Simulation summary

| compound | space group | case | theory | remark | total magnetic moment per atom [μB/atom] | expt. |
|---|---|---|---|---|---|---|
| Ba₂Sr₂Ir₂O₉ | P3̄m1, #164 | - | HSE | - | 0.27 | - |
| Hf₃VN₄ | Pm3̄m, #221 | - | PBEsol+SOC | not the ground state; doubtful: the run may have ended in a false, metastable or unconverged electronic or spin state | 0.00 | - |
| FeCo₂Pt | - | (100)-oriented film, about 7 Å thick, with Ru for the outermost Fe | r²SCAN | - | 1.67 | - |
| CoPd | P3̄m1, #164 | - | r²SCAN | - | 1.11 | CoPd (Fm-3m): saturation moment per atom 1.16 μB (extrapolated to 0 K and infinite field, magnetic induction) |
| FeSnPb₂O₆ | R3, #146 | - | HSE03 | doubtful: the run may have ended in a false, metastable or unconverged electronic or spin state | 0.20 | - |
| Mg2MnSe3 | Imm2 | (100) surface, 4.2 Å film | PBEsol+SOC | not the ground state | 0.83 | - |
| CrAl(110) | Imma, #74 | 6.1 Å film | GGA-PBEsol | doubtful | 0.37 | - |
| GdPtSi | - | (110)-oriented film, about 7 Å thick | HSE | - | 2.44 | - |
| Pt₄Ni₄Ga | - | (100)-oriented film, about 8 Å thick (on the ordered crystal's own axes), with Fe for the outermost Ni | r²SCAN | - | 0.97 | - |
| TaTi₂O₆(001) | P4₂/mnm, #136 | 17.9 Å film | r2SCAN+D3(BJ)-ATM | - | 0.11 | - |
| FePt₂(001) | I4/mmm, #139 | 5.7 Å film | HSE12s | - | 1.39 | - |
| Rb₃CrH₆(110) | Fm3̄m, #225 | 6.2 Å film | HSE | - | 0.30 | - |
| Fe₂Co₂Al(0001) | R3̄m, #166 | 12.4 Å film | GGA-PBEsol | - | 1.50 | - |
| TaNbMoCr | F-43m | (110) surface, 6.6 Å film | GGA-PBEsol | - | 0.24 | - |
| RuCoNi | Pmm2 | (010) surface, 5.3 Å film | vdW-DF-cx | - | 0.51 | - |
| ZrVSnSe₆ | Cm, #8 | - | r²SCAN | - | 0.12 | - |
| FeCo₅(101̄0) | P6̄2m, #189 | 11.1 Å film | LDA | - | 1.74 | - |
| CaRuO3 | R-3c | (11-20) surface, 11.0 Å film | r²SCAN | - | 0.40 | - |
| CoPt₈(100) | I4/mmm, #139 | 8.2 Å film | GGA-PBEsol | - | 0.46 | - |
| Cs₂SrMnBr₆(101̄0) | P3̄m1, #164 | 13.3 Å film | HSE | - | 0.50 | - |
| Rb₂TlTb₃S₆ | C2/m, #12 | - | r²SCAN | - | 1.50 | - |
| Zr2Co3Ni3 | Pmmm | - | GGA-PBEsol | - | 0.29 | - |
| CrPd₂Ag | P4/mmm, #123 | - | HISS | doubtful: the run may have ended in a false, metastable or unconverged electronic or spin state | 1.09 | - |
| Fe2Co2SiGe | Pmn21 | - | optB86b-vdW | - | 0.87 | - |
| Co₂Al₃(101̄1) | R3̄m, #166 | 7.1 Å film | GGA-PBEsol | - | 0.26 | - |
| Co₃Si | - | (100)-oriented film, about 8 Å thick | GGA-PBEsol | - | 0.86 | - |
| CoNi | P6̄m2, #187 | - | vdW-DF2 | - | 1.14 | CoNi (Fm-3m): saturation moment per atom 1.2 μB (extrapolated to 0 K and infinite field, magnetic induction) |
| HfRhCoGa | F-43m | - | GGA-PBEsol | - | 0.21 | - |
| Co5Ni | P-62m | (10-10) surface, 14.8 Å film | BEEF-vdW | - | 1.50 | - |
| ScHfCuGa(110) | F4̄3m, #216 | 9.2 Å film | r²SCAN | doubtful | 0.21 | - |
| RuIr₂Co | I4/mmm, #139 | - | GGA-PBEsol | doubtful: the cells may be in different spin or electronic states, so their differences needn't come from the stated change | 0.10 | - |
| CoPd₃ | P4/mmm, #123 | - | HSE | - | 0.74 | CoPd3 (alloy, Fm-3m): saturation moment per atom 0.85 μB (magnetic induction) |